DFT results

When chalcopyrite CuGaTe2 (temperature: 600, bands: hse06, carriers: electrons, doping: 19) is calculated with strained cells' levels (r2SCAN, without spin-orbit coupling), the electron deformation potential is 7.1 eV.
We ran r2SCAN meta-GGA on the (100) facet of Cs2BaPbV2O8 [P2_1] and found that its ionization potential (IP) is 5.21 eV.
We ran r2SCAN meta-GGA on Li2Zr4N5 [P-3m1] and found that its ρ(300 K) for 8 nm × 8 nm wire from r2SCAN is 43.1 μΩ·cm.
When B8AsP [R3m] is calculated with MPB, on r2SCAN+rVV10 with the gap of HSE06 (remark: the shortest wavelength that was tried), the short-wavelength limit of anomalous group-velocity dispersion in a waveguide is 634 nm.
When NaAlSi6O(CN2)4N6 [P2_1] is calculated with r2SCAN meta-GGA, the density is 2.20 g/cm^3, the decomposition energy (negative if stable) is 58 meV/atom and the cohesive energy per atom is 5.84 eV/atom.
We ran r2SCAN meta-GGA on Ca3Sc4O8 [Cmcm] and found that its density is 3.93 g/cm^3, its decomposition energy (negative if stable) is 72 meV/atom, its cohesive energy per atom is 6.38 eV/atom and its electronic density of states at the Fermi level N(EF) is 0.22 per eV per atom.
We ran rev-vdW-DF2 on PbCO3 [R32] and found that its formation energy from the elements is -1.44 eV/atom. In experiments on PbCO3 (cerussite, Pnma), the formation enthalpy is -699.2 kJ/mol (298.15 K).
When Mg4RhPd [I422] is calculated with r2SCAN meta-GGA, the decomposition energy (negative if stable) is 13 meV/atom and the electronic density of states at the Fermi level N(EF) is 0.32 per eV per atom.
We ran r2SCAN meta-GGA on HfTiO4 [P2/c] and found that its formation energy from the elements is -3.57 eV/atom. As measured, HfTiO4 (orthorhombic alpha-PbO2 type, disordered, Pbcn) has a formation enthalpy of -2034 kJ/mol (powder, 298 K, oxide-melt solution calorimetry with tabulated oxide enthalpies).
We ran r2SCAN+U on MgTi(BO3)2 [R-3] (temperature: 300) and found that its c-axis lattice thermal conductivity at 300 K from the Boltzmann transport equation with r2SCAN+U is 10.21 W/(m K).
When Si4TeO11 [R-3c] is calculated with r2SCAN meta-GGA, the shear modulus μ is 44 GPa and the elastic modulus is 107 GPa.
When Ra3GaN3 [P63/m] (temperature: 300) is calculated with r2SCAN meta-GGA (remark: without scattering by electrons), the maximum directional lattice thermal conductivity at 300 K from the Boltzmann transport equation with r2SCAN is 2.83 W/(m K), the lattice contribution to the thermal conductivity at 300 K (directional average, single isotope per element, r2SCAN + BTE) is 1.85 W/(m K), the lattice thermal conductivity κa at 300 K from r2SCAN BTE calculations is 1.35 W/(m K), the κL along b at 300 K (r2SCAN, phonon BTE) is 1.35 W/(m K) and the lattice contribution to the c-axis thermal conductivity at 300 K from Boltzmann transport theory at the r2SCAN level is 2.83 W/(m K).
When Be12BC5 [P-3m1] is calculated with r2SCAN meta-GGA, the net magnetization is 0.00 μB/atom.
When K3IrB [P4/nmm] is calculated with r2SCAN meta-GGA, the net magnetization is 0.00 μB/atom.
When the (11-20) facet of Ta4WGa3C [P6_322] is calculated with r2SCAN meta-GGA, the work function φ is 4.68 eV.
When Sc2Pt2GeTe [I-42d] is calculated with r2SCAN meta-GGA, the theoretical band gap is 0.50 eV.
We ran r2SCAN+rVV10 on Hf4Be2GeSiTe2 [Imm2] and found that its shear modulus μ is 48 GPa and its elastic modulus is 115 GPa.
We ran G0W0@r2SCAN on Ba3P [P6_3/mcm] (start: r²SCAN) and found that its hot-electron lifetime at 2 eV (G0W0) is 1.5 fs, its single-shot GW inelastic MFP of excited electrons at 2 eV is 0.4 nm, its inelastic lifetime τ of 2 eV holes in the G0W0 approximation is 4.9 fs, its G0W0 hole inelastic mean free path at 2 eV is 0.6 nm and its single-shot GW inelastic MFP of excited electrons at 5 eV is 0.3 nm.
When Ti2NbPt3Al2Ge [Imm2] is calculated with r2SCAN meta-GGA (remark: the magnetic order is undecided), the maximum atomic magnetic moment μ_max is 0.20 Bohr magnetons, the magnetic polarization J is 0.06 T, the absolute DOS spin polarization at EF is 48 % and the min(E_non-FM) − EFM is 4 meV per magnetic atom.
We ran r2SCAN+rVV10 on LiAgGa2Te4 [I-42m] (temperature: 300) and found that its lattice contribution to the c-axis thermal conductivity at 300 K from Boltzmann transport theory at the r2SCAN level is 1.70 W/(m K).
We ran r2SCAN meta-GGA on Ti2V2W2Zn [P4/mmm] and found that its net magnetization is 0.00 μB/atom.
When the (10-10) facet of cinnabar-type HgTe is calculated with r2SCAN meta-GGA, the ionization potential (IP) is 5.21 eV. As measured, HgTe (F-43m) has an ionisation energy of 5.5 eV (photoelectric threshold).
When IrTe2 [P-3m1] is calculated with r2SCAN+rVV10, the formation energy from the elements is -0.30 eV/atom.
When Y2O2Te [C2/c] is calculated with HSE06 hybrid DFT, the theoretical minimum direct band gap is 2.70 eV.